DFT results

| Formula | Space group | Case | Functional | Remark | Result | measured |
|---|---|---|---|---|---|---|
| yttrium vanadium oxide (YVO4) | No. 125 | - | PET-OMAD-S (machine-learned potential) | - | atomic volume 11.5 Å3/atom | YVO4 (I41/amd): volume 13.28 Å³/atom (diffraction) |
| intermetallic Mg2Y2LuIn | No. 164 | (0001) biaxial strain, ε = -0.75% | r²SCAN | - | atomic volume 26.0 Å3/atom | - |
| scandium titanium vanadium phosphide (ScTiV2P2) | No. 107 | - | PBEsol+DMFT | - | largest long-lived d-shell local moment in the paramagnetic state 0.102 Bohr magnetons; instantaneous d-shell moment (maximum over sites) 1.802 Bohr magnetons; effective mass enhancement 1.185 | - |
| intermetallic BaRh3Sn2 | No. 191 | - | LDA | doubtful: the k-mesh, or the interpolation on it, may be too coarse | mean density of states in a window of roughly ±0.2 eV centred on E_F 0.330 states/eV per atom | - |
| FeKO6Cl | No. 149 | - | PBE0 | - | frequency of the lowest Γ-point optical mode (negative values denote imaginary frequencies) 101.2 cm-1 | - |
| Al4PAs2Sb | No. 111 | - | GGA-PBEsol | - | reciprocal of the direction-averaged inverse hole effective mass 0.238 m0; G_VRH 37.33 GPa; E_Hill 95.01 GPa; elastic stiffness c11 103.6 GPa; elastic stiffness c12 52.45 GPa | - |
| intermetallic NiSn | No. 59 | - | GGA-PBEsol | - | mean density of states in a window of roughly ±0.2 eV centred on E_F 0.414 states/eV per atom; average Fermi velocity 5.511 10⁵ m/s | - |
| B2Ga2Al3P7 | R3m | - | GGA-PBEsol | - | formation energy from the elements -0.27 eV per atom | - |
| F | No. 166 | at 4.5 GPa | r2SCAN+D3(BJ) | - | frequency of the lowest Γ-point optical mode (negative values denote imaginary frequencies) -36.58 cm-1 | - |
| intermetallic Zr6NiGa2 | No. 189 | - | OFR2 | - | atomic volume 19.5 Å3/atom | - |
| intermetallic CuAg4In3 | No. 187 | lattice fixed to that of AuAg4In3 | HSE | doubtful | mean density of states in a window of roughly ±0.2 eV centred on E_F 0.310 states/eV per atom | - |
| Ta2CrRu | Fm-3m | - | HSE | - | calculated band gap 0.00 eV | - |
| CuAl | Pm-3m | +1.6% biaxial strain in the (001) plane | EAM (force field) | - | atomic volume 11.7 Å3/atom | unstrained CuAl (C2/m): volume 14.03 Å³/atom (diffraction) |
| potassium yttrium telluride (KYTe2) | No. 164 | - | r²SCAN | - | frequency of the lowest Γ-point optical mode (negative values denote imaginary frequencies) 82.91 cm-1; average lattice thermal conductivity at 300 K 3.000 W m⁻¹ K⁻¹; phonon thermal conductivity perpendicular to the c-axis at 300 K 3.636 W m⁻¹ K⁻¹; phonon thermal conductivity along the c-axis at 300 K 1.728 W m⁻¹ K⁻¹; isotopically pure lattice thermal conductivity κ_pure at 300 K, averaged over x, y and z 3.055 W m⁻¹ K⁻¹ | - |
| zirconium vanadium nitride (Zr3VN4) | No. 25 | - | SevenNet-0 (machine-learned potential) | - | atomic volume 11.5 Å3/atom | - |
| Ge6S2Se3Te | P2/m | - | HSE | - | calculated E_g^dir 0.158 eV | - |